DFT results

Crystal	Space group	Case	Theory	Remark	Highest phonon wavenumber at q = 0 (without LO–TO splitting) [cm^-1]	experiment
AlMg2Si	#38	-	PET-OMat-S (machine-learned potential)	without LO-TO splitting	380	-
AlC2Ta3 MAX phase	-	+0.5% uniaxial strain along [1-100]	r2SCAN meta-GGA	without LO-TO splitting	697	-
Xe	P63/mmc	at 3 GPa	sX-LDA	without LO-TO splitting	92	-
selenium(IV) oxide (SeO2)	#43	-	DFT (PBEsol)	without LO-TO splitting	805	-
Ba2LaRuO6	R-3	+0.75% biaxial strain in the (0001) plane	HISS	not the ground state; without LO-TO splitting	784	-
Au2Nb3	#139	+2.4% biaxial strain in the (001) plane, other dimensions held	r2SCAN meta-GGA	without LO-TO splitting	233	-
As3B4GaPSb	#1	-2.4% uniaxial strain along [100], other dimensions held	DFT (PBEsol)	without LO-TO splitting	722	-
rhombohedral Sb	R-3m	-0.5% biaxial strain in the (11-20) plane	DFT-LDA	without LO-TO splitting	148	Sb (R-3m): highest zone-centre phonon 150 cm⁻¹ (at room temperature, by Raman spectroscopy, on crystalline antimony of 99.999% purity)
AsRuTa	#216	-	PET-MAD-S 1.6+D3(BJ) (machine-learned potential)	without LO-TO splitting	253	-
Al2LaO6Y	#148	-	SevenNet-l3i5 (machine-learned potential)	without LO-TO splitting	609	-
Ge2SeSnTe2	#156	-	DFT-LDA	without LO-TO splitting	182	-
ZrCo2P2	P-3m1	-	MACE-MPA-0 (machine-learned potential)	without LO-TO splitting	374	-
MnRe3Ga4Si4	I4mm	-	PET-MAD-S 1.6 (machine-learned potential)	without LO-TO splitting	438	-
PtBiTe	Pmn21	+2.4% uniaxial strain along [001]	HSE06 hybrid DFT	without LO-TO splitting	157	-
La3CoSn	Pm-3m	-1.6% biaxial strain in the (111) plane	r2SCAN meta-GGA	without LO-TO splitting	132	-
Os2SiTi	#225	-	PET-MAD-S 1.6 (machine-learned potential)	without LO-TO splitting	307	-
TaTiN2	Pmma	-	MACE-MPA-0 (machine-learned potential)	without LO-TO splitting	519	-
CaO6SZn2	#148	-	DFT (PBEsol)	without LO-TO splitting	718	-
ordered Sc0.5In0.25Al0.25N	#6	+1% uniaxial strain along [010]	DFT (PBEsol)	without LO-TO splitting	664	-
ordered InAs0.5P0.25Sb0.25	#82	+2% biaxial strain in the (001) plane	r2SCAN meta-GGA	without LO-TO splitting	287	-
Mg2SrY	#225	-	DFT (PBEsol)	without LO-TO splitting	198	-
K3ORb3Se2	#42	on the lattice of Rb3K3OTe2	r2SCAN meta-GGA	without LO-TO splitting	324	-
Bi6Ca4O13	#38	-	MACE-MPA-0+D3(BJ) (machine-learned potential)	without LO-TO splitting	655	-
As2Ba3H3Mg3Sb	#146	-	r2SCAN meta-GGA	without LO-TO splitting	1027	-
SrLaAg2Ga2	P-3m1	-	SevenNet-l3i5 (machine-learned potential)	without LO-TO splitting	135	-
IrKO2	#194	-	r2SCAN meta-GGA	without LO-TO splitting	533	-
ordered In0.5Al2.5N2P	#156	-	PET-MAD-S 1.6 (machine-learned potential)	without LO-TO splitting	811	-
Ge2N8PbSi3	#166	-	PET-OMat-S+D3(BJ) (machine-learned potential)	without LO-TO splitting	828	-
BaO2	Cmcm	-	HSE06 hybrid DFT	doubtful: it relaxed to a cell whose proportions differ from the given one's by over 8%; without LO-TO splitting	937	BaO2 (I4/mmm): highest zone-centre phonon 843 cm⁻¹ (powder, Raman)
AlBaHSn	#156	-	DFT (PBEsol)	without LO-TO splitting	1263	-
I6Na2PbSr	#146	-	DFT (PBEsol)	without LO-TO splitting	141	-
Ba2TaSnO6	P4/mmm	-0.75% uniaxial strain along [110]	r2SCAN meta-GGA	without LO-TO splitting	631	-